Computed values

Q: What does PET-MAD-S 1.6 (machine-learned potential) give for Pd3Au3Ga2 intermetallic in P-62m?
A: The volume is 15.8 Å^3/atom.

Q: What does PBEsol give for SrAu3Ga2 in P6/mmm?
A: The volume is 20.0 Å^3/atom.

Q: What does SG4 give for TiRuIrSn intermetallic in Imm2?
A: The volume is 15.4 Å^3/atom.

Task: estimate the SevenNet-l3i5 (machine-learned potential) result for Sc3La3As2S in Cm.
Answer: volume 25.3 Å^3/atom

Task: estimate the r2SCAN result for strontium molybdenum sulfide (SrMo2S6) in C2/m.
Answer: volume 23.7 Å^3/atom

Task: estimate the PBEsol result for rubidium lithium cobalt chloride (Rb2LiCoCl6) in P-3m1.
Answer: volume 24.1 Å^3/atom

Q: What does SCAN+rVV10 give for SnO in Pmn21?
A: The volume is 18.7 Å^3/atom.
In the lab, SnO (P4/nmm) shows a volume of 18.13 Å³/atom (296 K, diffraction).

Task: estimate the rev-vdW-DF2 result for Hf2PtS2Se4 in Cm.
Answer: volume 23.0 Å^3/atom